DFT results

α-silicon nitride, -3% equibiaxial strain in (0001) | PBE | lattice constant a: 7.575 Å | lattice constant c: 5.764 Å | density: 3.253 g/cm³ | mean distance to the nearest neighbour: 1.716 Å | shortest distance from N to its first shell of neighbours: 1.705 Å | longest distance from N to its first shell of neighbours: 1.747 Å; vs measured: unstrained Si3N4 (α, P31c): a = 7.748, c = 5.617 Å (polycrystal, X-ray diffraction), density = 3.18 g/cm³ (ceramic, sintered)
Ni₂Fe (No. 69) | PBE | net moment: 1.29 μB/atom; vs measured: Ni2Fe (alloy, Fm-3m): saturation moment per atom = 1.444 μB (2 K, SQUID)
AlBN₂ (No. 25), at 3 GPa | r2SCAN+rVV10 | calculated smallest direct gap: 3.509 eV
Ni₂ZnO₄ (No. 74), ε = -2.25% along [100], all other strain components zero | PBEsol | mean distance to the nearest neighbour: 1.905 Å | shortest distance from O to its first shell of neighbours: 1.889 Å | longest distance from O to its first shell of neighbours: 2.019 Å
GeSi5 (P2/m), at 3 GPa | LDA | lowest optical phonon at the zone centre (negative if imaginary): 77.54 cm⁻¹
rutile germanium dioxide (No. 136), uniaxial strain ∥ [001]: +2% | PBEsol | hole mass (harmonic mean over directions): 1.263 m_e | energy relative to the unstrained cell: 4.608 meV/atom | uniaxial stress, positive in tension: 7.710 GPa
Zn₂Ni₅Fe₃ (No. 123) | PBE | calculated band gap: 0.00 eV
Al₂GaN₃ (No. 8), ordered, space group Cm, 44% unlike pairs | PBE | energy of formation: -1.06 eV/atom
CdSnO₂ (No. 39) | LDA | volume: 14.6 Å³/atom
Chevrel-phase Mo₆BaS₈, -1.5% equibiaxial strain in (0001) | MACE-MPA-0 (machine-learned potential) | volume: 19.5 Å³/atom; vs measured: unstrained Mo6BaS8 (R-3): volume = 19.54 Å³/atom (177 K, diffraction)
Al₂CuNi (No. 10), -0.5% equibiaxial strain in (001) | EAM (force field) (remark: doubtful: it relaxed to a cell whose proportions differ from the given one's by over 8%) | volume: 14.1 Å³/atom
SnGe₄SeTe₄ (No. 8), -1% equibiaxial strain in (010) | PBEsol | volume: 25.7 Å³/atom
Mg4CuS5 (I4/mmm) | PBEsol | volume: 16.7 Å³/atom
diaspore (HAlO2) (Pnma) | PBE | volume: 7.5 Å³/atom; vs measured: volume = 7.37 Å³/atom (diffraction)
NiTiHfSi₂ (No. 119) | PBEsol | energy of formation: -0.58 eV/atom
Ga2Al3P4As (R3m) | PBEsol | energy of formation: -0.48 eV/atom